DFT results

compound, symmetry, observed, method, mean atomic volume [Å³ per atom]
Na2Sr6Ir, Fm-3m, -, r²SCAN+rVV10, 47
NaCu3S3, #148, -, DFT-r2SCAN, 18
CoAl6Si2, #189, -, DFT-r2SCAN, 15
double perovskite Ba2LuIrO6, -, -, DFT-r2SCAN, 14
Pb2CoWO6, #12, -, r²SCAN+U, 13
Ba3Sb2S7, #15, -, r²SCAN+rVV10, 29
YTiP, #129, -, DFT-r2SCAN, 19
AgHg2BS4, #82, -, DFT-r2SCAN, 21
orthorhombic Bi4Ti3O12, #41, Bi4Ti3O12 (Fmmm): volume = 12.97 Å³/atom (diffraction), DFT-r2SCAN, 13
Co3S8, R-3, -, DFT-r2SCAN, 15
ZnN4H8Cl2, #12, volume = 9.44 Å³/atom (diffraction), r²SCAN+rVV10, 9
Y2MoO6, C2/c, volume = 12.70 Å³/atom (diffraction), DFT-HSE06, 13